Computed values

crystal	symmetry	functional	remark	volume [Å³ per atom]	measured
Heusler Rh2MnSn	Fm-3m	optB86b-vdW	-	15	volume = 15.27 Å³/atom (diffraction)
Nb1 Ni3	Pmmn	revPBE+D3	-	12	volume = 12.32 Å³/atom (diffraction)
rutile cobalt fluoride	-	revPBE+D3	D3 may have made this false	12	volume = 11.68 Å³/atom (diffraction)
akimotoite (magnesium metasilicate)	R3̄	vdW-DF-cx	-	9	volume = 8.75 Å³/atom (diffraction)
cadmium thiogallate (CdGa₂S₄)	-	HSEsol	-	22	volume = 22.37 Å³/atom (diffraction)
ThCr2Si2-type BaPd₂As₂	I4/mmm	optB86b-vdW	-	21	-
Ba4Cu3Ge20	Pm-3n	PBE0	-	23	volume = 22.53 Å³/atom (diffraction)
hexagonal FeGe	P6/mmm	MS2	-	14	FeGe (P213): volume = 12.89 Å³/atom (diffraction)
Bi1 Cd1 Cl1 O2	P2₁/m	rVV10	-	20	volume = 18.65 Å³/atom (293 K, diffraction)
K	Im-3m	vdW-DF3-opt2	-	69	volume = 71.77 Å³/atom (66 K, diffraction)
H1 I3 O9 Sr1	P2₁/c	HSEsol	-	14	-
B2 PdAl	-	PET-OMat (a learned potential that was trained on PBE), at its own relaxed structure and not DFT's	-	15	-
LaVO4	P21/c	optB88-vdW	-	14	volume = 13.91 Å³/atom (diffraction)
alpha-VIr	Cmmm	PET-OMATPES (a learned potential that was trained on r2SCAN), at its own relaxed structure and not DFT's	-	14	volume = 13.67 Å³/atom (diffraction)
marcasite ruthenium diphosphide	-	PBE	-	15	volume = 14.42 Å³/atom (diffraction)
B20 CoSi	P213	optB86b-vdW	-	11	-
fluorite-type lanthanum dihydride	Fm3̄m	PET-OMATPES (a learned potential that was trained on r2SCAN), at its own relaxed structure and not DFT's	-	15	volume = 15.00 Å³/atom (diffraction)
TiBr4	Pa-3	BLYP	it relaxed far from the starting structure	220	volume = 35.67 Å³/atom (diffraction)
Au3 Ho1	Pmmn	r2SCAN+D4	-	19	volume = 19.13 Å³/atom (diffraction)
F2 S3 Sn1 Sr2	Pnma	r2SCAN	-	21	volume = 20.79 Å³/atom (diffraction)
chalcopyrite magnesium silicon phosphide	I4̄2d	PBE0	-	21	volume = 20.65 Å³/atom (diffraction)
luberoite (Pt₅Se₄)	-	optB88-vdW	-	19	volume = 18.35 Å³/atom (diffraction)
Tl4Nb2S11	P-1	vdW-DF2	-	29	volume = 25.44 Å³/atom (diffraction)
B2 nickel titanium	Pm3̄m	PBE+D3	-	13	TiNi (P21/m): volume = 13.68 Å³/atom (diffraction)